{"formula": "Hg₂AsI", "sg": "R3m", "case": "(11-20)-oriented surface, 6.7 Å film", "xc": "GGA-PBEsol", "theoretical bandgap energy [eV]": 1.57}
{"formula": "PbSnTe₂", "case": "(110)-oriented film, about 10 Å thick ({100} on the underlying cubic axes), with Cd for the outermost Sn", "xc": "GGA-PBEsol", "near-Fermi-level density of states (DOS, window half-width ≈ 0.2 eV) [states/eV per atom]": 0.153}
{"formula": "PdAuSn2", "sg": "P-3m1", "case": "(11-20) surface, 8.3 Å film", "xc": "GGA-PBEsol", "surface energy γ [J m-2]": 1.00}
{"formula": "ordered AgAl₀.₅Ga₀.₅Te₂", "sg": "I-4", "xc": "GGA-PBEsol", "isotropic aggregate VP [km s⁻¹]": 3.582, "speed of sound (shear waves, polycrystal) [km s⁻¹]": 1.766, "Debye temperature from elastic wave velocities [K]": 190.2}
{"formula": "BiSbSTe₂", "sg": "R3m", "case": "free-standing 2D crystal, 1 layer", "xc": "revPBE+D3", "cleavage energy [J m-2]": 0.50}
{"formula": "hcp Rh", "sg": "P63/mmc", "xc": "GGA-PBE", "near-Fermi-level density of states (DOS, window half-width ≈ 0.2 eV) [states/eV per atom]": 1.634}
{"formula": "HfSnS4", "sg": "Imma", "xc": "PET-OMat-S+D3(BJ) (machine-learned potential)", "cell volume per atom [Å^3/atom]": 22.7}
{"formula": "Ru₂Ir", "sg": "C2/m", "xc": "r2SCAN+SOC", "near-Fermi-level density of states (DOS, window half-width ≈ 0.2 eV) [states/eV per atom]": 0.846}
{"formula": "zinc-blende BP", "sg": "F-43m", "case": "(110) surface, 6.4 Å film", "xc": "GGA-PBE", "ionization potential (IP) [eV]": 5.75}
{"formula": "CdI2-type HfS₂", "case": "free-standing 2D crystal, 3 layers", "xc": "PBE+D3(BJ)", "cleavage energy [J m-2]": 0.41}
{"formula": "rock-salt MgS", "sg": "Fm-3m", "case": "(001) surface, 15.5 Å film", "xc": "HSE06@PBE", "electron affinity χ [eV]": 2.24}
{"formula": "TiHfCN", "sg": "R3m", "xc": "GGA-PBE", "near-Fermi-level density of states (DOS, window half-width ≈ 0.4 eV) [states/eV per atom]": 0.288}
{"formula": "LaLuCO", "sg": "R3m", "case": "neutral Lu vacancy, 28-atom cell", "xc": "GGA-PBEsol", "net spin magnetic moment per cell [μB]": 3, "maximum spin magnetic moment on a single atom [μB]": 0.273}
{"formula": "CoNiSi2", "sg": "Pmn21", "case": "(100) surface, 9.5 Å film", "xc": "PET-OMAD-S (machine-learned potential)", "surface energy γ [J m-2]": 2.30}
{"formula": "Bi₂Te₃", "sg": "R-3m", "case": "neutral vacancy on the bismuth sublattice, under +1% of biaxial strain in the (0001) plane, 35-atom cell", "xc": "PBE+D3(BJ)", "average outward movement of the atoms coordinating the defect site [Å]": -0.034, "maximum host-atom displacement Δr_max [Å]": 0.142}
{"formula": "VCrAs2", "sg": "Pmc21", "xc": "WC", "remark": "doubtful: it includes the strain energy of another functional's geometry", "ΔEf [eV atom⁻¹]": -0.37}
{"formula": "CoPdGe2", "sg": "P21", "xc": "GGA-PBE", "remark": "doubtful: it includes the strain energy of another functional's geometry", "ΔEf [eV atom⁻¹]": -0.11}
{"formula": "ordered Al₀.₅Ga₀.₅Sb", "sg": "Pmn2₁", "xc": "MACE-MPA-0 (machine-learned potential)", "speed of sound (shear waves, polycrystal) [km s⁻¹]": 2.327, "Debye temperature from elastic wave velocities [K]": 249.1}
{"formula": "Al₆WO₁₂", "sg": "R-3", "xc": "GGA-PBEsol", "ΔEf [eV atom⁻¹]": -2.83}
{"formula": "GaSb", "sg": "P4/mmm", "case": "(110)-oriented surface, 8.7 Å film", "xc": "PBEsol+D3(BJ)", "work function φ [eV]": 4.50, "experimental value": "GaSb (F-43m): work function = 4.76 eV (single crystal, (110) face, p-type)"}
{"formula": "wurtzite CdS", "case": "(10-10)-oriented surface, 14.6 Å film", "xc": "r2SCAN meta-GGA", "theoretical direct band gap [eV]": 1.790, "experimental value": "bulk CdS (P63mc): band gap = 2.42 eV"}
{"formula": "SnSSe", "sg": "P6₃mc", "case": "free-standing 2D crystal, 2 layers", "xc": "PBEsol+D3(BJ)", "remark": "doubtful", "ionization potential (IP) [eV]": 6.27}
{"formula": "rock-salt InP", "sg": "Fm-3m", "xc": "rev-vdW-DF2", "theoretical bandgap energy [eV]": 0.00, "experimental value": "InP (F-43m): band gap = 1.41 eV (direct)"}
{"formula": "BaCuRuAs₂", "sg": "I-4m2", "case": "(100)-oriented surface, 6.2 Å film", "xc": "GGA-PBE", "work function φ [eV]": 3.19}
{"formula": "MoSSe", "sg": "Pnma", "case": "free-standing 2D crystal, 2 layers", "xc": "r2SCAN+D3(BJ)-ATM", "electron affinity χ [eV]": 4.14}
{"formula": "Ti₂NbN₃", "sg": "I4/mmm", "case": "(001)-oriented surface, 12.8 Å film", "xc": "r2SCAN meta-GGA", "surface energy γ [J m-2]": 1.55}
{"formula": "GaAl2", "case": "(001) film, about 9 Å thick ({111} on the underlying cubic axes), with Sn for the outermost Al", "xc": "GGA-PBE", "near-Fermi-level density of states (DOS, window half-width ≈ 0.2 eV) [states/eV per atom]": 0.514}
{"formula": "ordered NbWS₁.₅Se₂.₅", "sg": "P3m1", "case": "selenium-site chlorine (site 3 of 5), 20% Cl", "xc": "PBE+D3(BJ)", "length of lattice vector a [Å]": 3.267, "cell parameter along the c axis [Å]": 24.96, "average bond length at the dopant site (3 nearest neighbors) [Å]": 2.518, "relative change in volume per atom [%]": -1.465}
{"formula": "Mo", "case": "(001)-oriented surface, 6.3 Å film", "xc": "DFT-LDA", "work function φ [eV]": 4.30, "experimental value": "work function = 4.4 eV (single crystal, (001) face)"}
{"formula": "Al3NAs2", "sg": "I-4m2", "xc": "DFT-LDA", "remark": "doubtful: it includes the strain energy of another functional's geometry", "ΔEf [eV atom⁻¹]": -0.56}
{"formula": "PtAuSn₈", "sg": "C222", "xc": "GGA-PBEsol", "length of lattice vector a [Å]": 6.449, "lattice parameter b [Å]": 11.55, "cell parameter along the c axis [Å]": 6.498, "crystal density [g/cm³]": 9.209, "average nearest-neighbour interatomic distance [Å]": 2.799, "separation of the closest pair of atoms [Å]": 2.788}
{"formula": "NbSiC₂", "sg": "P3m1", "xc": "optB88-vdW", "near-Fermi-level density of states (DOS, window half-width ≈ 0.4 eV) [states/eV per atom]": 0.383}